Simulation summary

MACE-MPA-0 (machine-learned potential) gives Si on the Ga site in hexagonal CaAg3Ga2 (P6/mmm) (substituted fraction x = 1/12) a ΔE_sub of 0.53 eV.
DFT (PBEsol) gives CaCoNiGe2 (I-4m2) a lowest optical phonon frequency at Γ (imaginary shown as negative) of 125.2 cm⁻¹.
DFT (PBEsol) gives trigonal Zn3S2Te (11-20) (P3m1) (4.0 Å thick layer) an E_vac − E_VBM of 5.83 eV.
HSE06 hybrid DFT gives a (110) film of Ca3Pd2Au (about 7 Å thick) a calculated VBM–CBM gap of 0.00 eV.
HISS gives orthorhombic ZrCuGe (001) (Pnma) (11.0 Å thick layer) (remark: doubtful: it includes the strain energy of another functional's geometry) an E_surf of 2.28 J/m2.
optB88-vdW predicts that rhombohedral Zr6RuIn (10-10) (R-3) (11.7 Å thick layer) has a N(E) within ~0.2 eV of E_F of 1.182 states/eV per atom.
AM05 predicts that W substituting for Nb in rock-salt NbC (Fm-3m) (1 in 16) has a N(E) within ~0.4 eV of E_F of 0.377 states/eV per atom.
MACE-MPA-0 (machine-learned potential) gives trigonal SrLaCu2Sb2 (P-3m1) an average volume per atom of 25.6 A^3/atom.
r2SCAN meta-GGA gives tetragonal TiSiSb (P4/nmm) a N(E) within ~0.2 eV of E_F of 0.428 states/eV per atom.
HSE06 hybrid DFT gives tetragonal Mg2TiO4 (P4_122) a lattice parameter a of 5.969 Å and a c lattice constant of 8.389 Å. When it is measured, a = 5.974, c = 8.414 Å (tetragonal qandilite, low-temperature form synthesized at 773 K).
SG4 gives the (11-20) surface of ZnGaAsS (R3m) (13.7 Å film) an E_vac − E_VBM of 5.16 eV.
r2SCAN meta-GGA predicts that P on the Se site (site 2 of 2) in a sheet of ordered MoS0.5SeTe0.5 (substituted fraction x = 1/12) has a ΔE_sub of 1.46 eV.
r2SCAN meta-GGA predicts that a neutral Nb vacancy (site 2 of 2) in triclinic Ta10Nb3 (P-1) (periodic cell with 26 atoms) has a N(E) within ~0.4 eV of E_F of 1.231 states/eV per atom.
vdW-DF3-opt2 gives B on the Be site in tetragonal BeAg2SnSe4 (I-42m) (substituted fraction x = 1/4) (remark: doubtful: it includes the strain energy of another functional's geometry) a ΔE_sub of 1.81 eV.
HSE06 hybrid DFT gives Ga on the Cd site in hexagonal CdTe (substituted fraction x = 1/18) (remark: doubtful: the moment doesn't fit the electron count, so bands are partly filled on this k-mesh) a calculated widest band gap in the vicinity of the Fermi level of 0.988 eV, a calculated E_gap (HOMO-LUMO) of 0.000 eV, a total spin moment per cell of 0.750 μB and a largest local spin magnetic moment μ_spin of 0.191 μB. Measurements on CdTe (P63mc) find a band gap of 1.47 eV (film, UV-Vis absorption).
GAM predicts that a neutral Ca vacancy in orthorhombic CaMn2NAs (Cmcm) (30-atom supercell, referenced to the pure elements) (remark: doubtful: it includes the strain energy of another functional's geometry) has a formation enthalpy of 2.92 eV.
MS-PBEl gives monoclinic RhSbO4 (010) (P2_1/c) (6.9 Å thick layer) an electron affinity χ of 5.54 eV.
r2SCAN meta-GGA gives tetragonal CrCoPt2 (100) (I4/mmm) (5.6 Å thick layer) (remark: not the ground state) an average nearest-neighbor distance of 2.638 Å, a z_max − z_min of the slab's atomic positions of 3.996 Å and a shortest interatomic distance d_min of 2.606 Å.
LAK predicts that a 2D sheet of Te2As2Se has an electron affinity χ of 3.92 eV.
v2-sregTM predicts that the neutral O self-interstitial in tetragonal ScTiO (P4/nmm) (periodic cell with 24 atoms) has a N(E) within ~0.4 eV of E_F of 0.665 states/eV per atom.
BEEF-vdW predicts that a neutral Ir vacancy (13-fold site) in orthorhombic Ti5MnIr6 (Immm) (24-atom supercell, referenced to the pure elements) (remark: doubtful: it includes the strain energy of another functional's geometry) has a formation enthalpy of 2.20 eV.
PBEsol+DMFT gives the (010) surface of Sc3CoCu2 (Cmmm) (6.7 Å film) a largest screened d-shell local moment in the paramagnetic phase of 0.194 μB, a maximum short-time (τ = 0) d-shell moment of 1.452 μB and a quasiparticle mass enhancement factor m*/m_b of 1.111.
DFT-LDA gives the (001) surface of CdAs2 (P41212) (10.3 Å film) (remark: doubtful: it includes the strain energy of another functional's geometry) an E_surf of 0.40 J/m2.
SOGGA gives a (10-10) slab of WCr2 (~8 Å thick, outermost Cr replaced by Mo) a WF of 4.43 eV.